DFT results

crystal & space group & functional & result & expt. \\
\hline
Sn$_{3}$C$_{5}$Si$_{4}$ & P3m1 & DFT-LDA & density of states within about 0.4 eV of the Fermi energy 0.277 states/eV per atom & - \\
Cu & - & GFN1-xTB (tight binding) & V/N 14.0 A^3/atom & volume 11.81 Å³/atom (diffraction) \\